Simulation summary

AgGeSb (P63mc) by LDA => volume 22 Å³/atom
W-Pt compound WPt (Pmma) by r²SCAN => volume 15 Å³/atom
MgKAsCl6 (P312) by PBEsol => volume 28 Å³/atom
Ag-Sn compound Ag5Sn (R32) by r²SCAN => volume 18 Å³/atom
CdCuAgSiTe4 (I-4) by r2SCAN+SOC => volume 30 Å³/atom
AlB2P2As (I-4m2) by SevenNet-l3i5 (machine-learned potential) => volume 15 Å³/atom
hexagonal Sc3In (P63/mmc) by HSE06 => volume 23 Å³/atom; vs measured: volume = 23.13 Å³/atom (diffraction)
Hf2Mg2GeO8 (C2) by AM05 => volume 12 Å³/atom
CdNiC2O6 (R-3), -2% biaxial strain in the (0001) plane by r2SCAN+rVV10 => volume 10 Å³/atom
B3P2Sb (P3m1), -0.75% biaxial strain in the (0001) plane by AM05 => volume 13 Å³/atom
zinc germanium arsenide (R3m) by PBEsol+D3(BJ) => volume 22 Å³/atom; vs measured: ZnGeAs2 (I-42d): volume = 22.40 Å³/atom (diffraction)
ScSb2S4Br (C2/m) by PET-MAD-S 1.6 (machine-learned potential) => volume 24 Å³/atom